DFT results

With BLYP, we obtain for antifluorite dipotassium hexachloroplatinate(110) (space group Fm3̄m) (10.3 Å thick) an ionisation energy of 6.48 eV.

With HSE06@PBE, we obtain for sphalerite zinc telluride a computed minimum direct band gap of 2.083 eV. As measured, ZnTe (F-43m) has a band gap of 2.26 eV (298 K).

Calculations on the point defect V_Ni[0] in CrB-type nickel monoboride (24 atoms/cell) with DFT-PBE yield a density of states within about 0.4 eV of the Fermi energy of 0.343 states/eV per atom.

With LAK, we obtain for Cu substituting for Pd in PdAu (space group P4/nmm) (1 in 16) (remark: doubtful) a density of states within about 0.4 eV of the Fermi energy of 0.616 states/eV per atom.

With PBE+D3(BJ), we obtain for a two-dimensional crystal of In₂SeS (space group P3̄m1) (layer count 1) (remark: doubtful) an ionisation energy of 6.09 eV.

Calculations on a neutral Si vacancy (site 2 of 2) in TiSi3C4 (space group Pmm2) (32-atom cell, from the pure elements) with DFT (r2SCAN) (remark: doubtful: it includes the strain energy of another functional's geometry) yield a ΔE_f of 7.51 eV.

Calculations on WMoN₂ (space group P3m1) with SevenNet-l3i5 (machine-learned potential) yield a volume per atom of 10.4 Å3/atom.

With DFT-PBE, we obtain for γ-lithium iron dioxide (remark: not the ground state) a total magnetic moment per atom of 0.86 μB per atom.

Calculations on TiMoSi₂(100) (space group Pmn2₁) (3.9 Å thick) with DFT-PBEsol yield a work function Φ of 4.51 eV.

Calculations on a (110)-oriented surface of tiemannite (mercury(II) selenide) (6.7 Å thick) with DFT-PBE yield a surface formation energy of 0.16 J/m^2.

With DFT-PBEsol, we obtain for Y₄HfTi₂SnO₁₄ (space group C2/m) a mixing energy relative to Y₄Ti₃SnO₁₄ and Y₄Hf₃SnO₁₄ in the R3̄m structure of 1.034 meV/atom.

With DFT-PBE, we obtain for CuPt3Al12 (space group Im-3m) a computed band gap E_g of 0.00 eV.

Calculations on Pb₂CdAs₂ (space group Cmc2₁) with DFT-PBE (remark: doubtful) yield an electron effective mass of 0.34 mₑ.

Calculations on the point defect Cuᵢ[0] in In₂GaAlO₆ (space group P6̄m2) (30 atoms per supercell, pure elements as reference) with DFT-PBEsol yield a ΔE_f of 3.85 eV.

With PET-OMat-S (machine-learned potential), we obtain for the (010) surface of Na2CuO2 (space group Immm) (4.5 Å film) a surface formation energy of 0.51 J/m^2.

With DFT-PBE, we obtain for Sc6AlInN8 (space group P2/m) a mixing energy relative to Sc₃InN₄ and Sc₃AlN₄ in the R3̄m structure of 17.95 meV/atom.

With hybrid DFT (HSE06), we obtain for diaspore (HAlO₂) (space group Pnma) a computed band gap E_g of 7.38 eV.

With rVV10, we obtain for a neutral Si vacancy (site 10 of 11) in GeSi11 (space group P3m1) (36-atom cell) (remark: doubtful) a net spin magnetisation per cell of 0.108 μB and a maximum local spin moment of 0.021 μB.

With r2SCAN+D3(BJ), we obtain for a (0001)-oriented surface of Li₃Bi (trilithium bismuthide) (space group P6₃/mmc) (12.8 Å thick) a computed minimum direct band gap of 1.310 eV.

With DFT (r2SCAN), we obtain for trigonal strontium digermanide a volume per atom of 25.3 Å3/atom. In experiments on SrGe2 (P-3m1), the volume is 25.11 Å³/atom (diffraction).

With optB88-vdW, we obtain for Cu2WS4 (space group P-42m) a computed band gap E_g of 1.27 eV. Experimentally, Cu2WS4 (I-42m) has an optical gap of 2.1 eV (roughly, at an unstated temperature, by diffuse reflectance, on a powder).

Calculations on a two-dimensional crystal of monoclinic indium(II) selenide (space group C2/m) (layer count 1) with r2SCAN+rVV10 yield a conduction band minimum below the vacuum level of 3.64 eV. Experiment gives InSe (layered, R3m) an electron affinity of 4.45 eV (few layers).

Calculations on a neutral S vacancy (site 3 of 3) in Mo4Se5S3 (space group Cm) (24-atom cell, from the pure elements) with r2SCAN+D3(BJ) yield a ΔE_f of 3.56 eV.

With DFT (r2SCAN), we obtain for the point defect O_N (next to 1 Hf and 5 Zr) in HfZr₃CN₃ (space group I4mm) (doped with 16.7% oxygen) a density of states within about 0.4 eV of the Fermi energy of 0.266 states/eV per atom.